1. zinc-blende MgTe: G0W0 from r2SCAN (with r2SCAN's spin-orbit coupling added) calculated direct bandgap Eg,dir (G0W0 with SOC) 3.93 eV, calculated G0W0+SOC direct–fundamental gap difference 0.00 eV
2. rock-salt NaF in Fm-3m: derived from the RPA on a second structure type (on r2SCAN's orbitals) absolute RPA energy difference from the zinc-blende structure 112 meV/atom
3. MnFe2Ga3 in C2/m, (310) surface: r2SCAN meta-GGA work function φ 4.60 eV
4. Co₃MnNb₂ in P6₃/mmc, hexagonal: r2SCAN meta-GGA formation enthalpy -0.08 eV per atom
5. Ba₅OS₄ in I4, tetragonal, (001) face: r2SCAN meta-GGA surface energy γ 0.41 J/m2
6. Mg₂SSe in P4̄m2, tetragonal: r2SCAN meta-GGA total magnetic moment per atom 0.00 μB/atom
7. SeSi in Pnma, orthorhombic, (210) face: r2SCAN meta-GGA surface energy γ 0.01 J/m2
8. Co₄FeGa in C2/m, monoclinic: r2SCAN+DMFT at 600 K with a fixed double counting, paramagnetic energy gap from paramagnetic DMFT 0.0 eV, max. local √⟨m_z²⟩ (DMFT) 2.66 Bohr magnetons, largest long-lived local moment along one axis in paramagnetic DMFT 2.39 Bohr magnetons
9. RhScSe in F4̄3m, cubic: r2SCAN meta-GGA ΔE (ZrBeSi-type phase − this phase) 152 meV/atom
10. ordered chalcopyrite P₂SnZn: r2SCAN meta-GGA bulk modulus B 74 GPa; vs lab value: bulk modulus = 69.4 GPa (chalcopyrite, 298 K)
11. Fe₆Ge₆Zr in P6/mmm, hexagonal: r2SCAN meta-GGA modulus of elasticity in shear 89 GPa, modulus of elasticity 222 GPa
12. Cr₂HgO₄ in Fd3̄m, cubic: r2SCAN+U modulus of elasticity in shear 52 GPa, modulus of elasticity 141 GPa
13. AlBa₂S₅Sb in Pnma, orthorhombic: GLLB-SC calculated offset of the lowest direct bandgap above the fundamental bandgap with the GLLB-SC functional 0.15 eV
14. Ge₂SSe in Pmc2₁, orthorhombic: HSE06 hybrid DFT calculated Eg 1.55 eV; vs lab value: Ge2SSe (alloy, Pnma): band gap = 1.38 eV (polarised absorption and photoreflectance)
15. MgAl2O4 in Cmcm: r2SCAN meta-GGA bulk modulus B 218 GPa; vs lab value: bulk modulus = 219 GPa (powder, synchrotron X-ray diffraction in a diamond anvil cell)
16. La₄Li₈Nb₇O₂₈Ti in Pm, monoclinic: r2SCAN meta-GGA calculated Eg 0.00 eV